Calculated properties

compound & symmetry & system & theory & remark & result & expt. \\
\hline
AgTaO3 & R-3c & [0001] axis strained uniaxially by -1.5% & LDA (VWN) & - & calculated VBM–CBM gap 1.74 eV & - \\
TeF4 & P2_12_12_1 & - & LDA & - & hole conductivity effective mass (directional harmonic mean) 0.690 mₑ & - \\
BaCoSO & Cmcm & no spin & PBEsol & - & unit-cell parameter a 3.831 angstrom; b lattice parameter 12.29 angstrom; unit cell dimension c 6.019 angstrom; crystal density 5.727 g/cm^3; mean distance to the closest neighbouring atom 2.189 angstrom & BaCoSO (Cmcm): a = 3.988, b = 12.755, c = 6.107 Å (X-ray powder diffraction, on the paper's own axes) \\
Sr2SnTiO6 & Fm-3m & +2.4% [110] uniaxial strain, lateral dimensions fixed & PBEsol & - & mean distance to the closest neighbouring atom 2.136 angstrom; d_min(Ti–first shell) 1.943 angstrom; maximum distance from Ti to its first-shell neighbors 1.968 angstrom & - \\
Ti2SSe3 & P3m1 & - & GFN1-xTB (tight binding) & doubtful: it relaxed to a cell whose proportions differ from the given one's by over 8% & electronic density of states near the Fermi level (within about 0.2 eV) 0.716 states/eV per atom & - \\
PbSi6C4Ge3 & R3m & - & PBE & - & formation energy from the elements 0.18 eV/atom & - \\
Mn3Co6Ga2Si & I4/mmm & ε_biax = -0.5% in the (001) plane & PBEsol & - & strain along the (001) plane normal 0.641 % & - \\
zinc-blende AlP & F-43m & -1% biaxial strain in the (001) plane & PBEsol & - & crystal density 2.377 g/cm^3; mean distance to the closest neighbouring atom 2.361 angstrom; d_min(P–first shell) 2.361 angstrom; maximum distance from P to its first-shell neighbors 2.361 angstrom; strain along the (001) plane normal 1.019 % & unstrained AlP (F-43m): density 2.42 g/cm³ \\
CaMgAsI & Pmm2 & - & PBE+SOC & doubtful & hole conductivity effective mass (directional harmonic mean) 1.982 mₑ & - \\
Li6O2ClBr & P4/mmm & [001] axis strained uniaxially by +1.2% & PBEsol+D3(BJ) & - & energy relative to the unstrained structure 0.475 meV atom⁻¹; tension-positive uniaxial stress 1.120 GPa & - \\
LaYAl2O6 & I-42m & +1.6% uniaxial strain along [100], other dimensions held & PBEsol & - & mean distance to the closest neighbouring atom 1.998 angstrom; d_min(Y–first shell) 2.334 angstrom; maximum distance from Y to its first-shell neighbors 2.671 angstrom & - \\
SnGeSSe3 & P3m1 & - & PET-MAD-S 1.6+D3(BJ) (machine-learned potential) & - & volume per atom 23.6 Å³ per atom & - \\
Cs2SiP2 & Ibam & - & PBE & - & calculated Eg (direct) 1.676 eV & - \\
In2PN & P-4m2 & - & r2SCAN0+D4 & - & calculated VBM–CBM gap 0.00 eV & - \\
MnN2O6 & Pa-3 & +1% uniaxial strain along [111] & PBEsol & doubtful & CBM effective mass 2.47 mₑ & - \\
cubic LaAlO3 & Pm-3m & at 9 gigapascals & PBE & - & calculated Eg (direct) 3.678 eV & LaAlO3 (perovskite, R-3c) at ambient pressure: band gap 5.6 eV \\
TiNb5 & P2/m & - & AM05 & - & electronic density of states near the Fermi level (within about 0.2 eV) 1.448 states/eV per atom & - \\
HfZr3O8 & Cmmm & - & SevenNet-l3i5 (machine-learned potential) & - & volume per atom 11.3 Å³ per atom & - \\
MoTe2 & - & freestanding sheet, both in-plane lattice constants changed by +2.4% & Stillinger-Weber (force field) & - & energy relative to the unstrained structure 13.24 meV atom⁻¹; mean in-plane 2D stress (positive = tensile) 2.294 N/m & - \\
TiSiC2 & P6_3mc & keeping the HfSiC2 lattice & PBEsol & doubtful & direction-averaged optical dielectric constant 13.16; long-wavelength refractive index n∞ averaged over polarisation directions 3.628 & - \\
YNi5 & P6/mmm & - & PBE & - & formation energy from the elements -0.33 eV/atom & formation enthalpy -204 kJ/mol, or -0.353 eV/atom (298 K, aluminium solution calorimetry) \\
InGaAlP3 & P3m1 & ε_biax = +1% in the (0001) plane & PBEsol & - & strain along the (0001) plane normal -0.526 % & - \\
V3As2Se3 & P-62m & - & PET-OMat-S (machine-learned potential) & not the ground state & C44 10.59 GPa & - \\
Ta2VCN2 & P3m1 & keeping the Ta2NbCN2 lattice & PBEsol & - & electronic density of states near the Fermi level (within about 0.2 eV) 0.538 states/eV per atom; unscreened plasma energy averaged over polarisation directions 3.529 eV; intraband plasma frequency ωp (E ∥ ab) 4.245 eV; free-carrier plasma energy in the c direction 1.148 eV; orientationally averaged ρλ figure of merit 13.18 10⁻¹⁶ Ω m²; ρλ figure of merit for basal-plane transport 9.087 10⁻¹⁶ Ω m² & - \\
ScLaO3 & R3c & - & HSE06 & - & calculated VBM–CBM gap 5.94 eV & ScLaO3 (Pnma): band gap 6.0 eV (onset of optical conductivity) \\
ZrTiNbN3 & P3m1 & - & PBE & - & calculated VBM–CBM gap 0.00 eV & - \\
Cr3Se4 & - & freestanding sheet & PBEsol & - & electronic density of states near the Fermi level (within about 0.2 eV) 0.457 states/eV per atom; spin polarization around the Fermi energy 92.90 %; largest local magnetic moment (spin contribution) 3.285 μ_B & - \\
Sn2Ge3Si7 & Cm & [001] axis strained uniaxially by +3% & LDA & - & electronic density of states near the Fermi level (within about 0.4 eV) 0.182 states/eV per atom & - \\
NbWTi2O8 & Imm2 & [010] axis strained uniaxially by -1% & PBE & - & maximum distance from Ti to its first-shell neighbors 2.046 angstrom; avg. transverse strain εT 0.194 % & - \\
GeTiCSn & Pmm2 & - & MACE-MPA-0 (machine-learned potential) & doubtful: it relaxed to a cell whose proportions differ from the given one's by over 8% & volume per atom 19.6 Å³ per atom & - \\
TaTiRu2 & P4/mmm & +4.5% [110]/[001] shear strain & r2SCAN & - & mean distance to the closest neighbouring atom 2.659 angstrom; d_min(Ru–first shell) 2.659 angstrom; maximum distance from Ru to its first-shell neighbors 2.740 angstrom & - \\
Pb4AsTe2Br & P-1 & P-1-type ordering & PBE & - & crystal density 7.616 g/cm^3; mean distance to the closest neighbouring atom 3.073 angstrom; unit-cell parameter a 7.967 angstrom; b lattice parameter 9.056 angstrom; unit cell dimension c 9.142 angstrom & - \\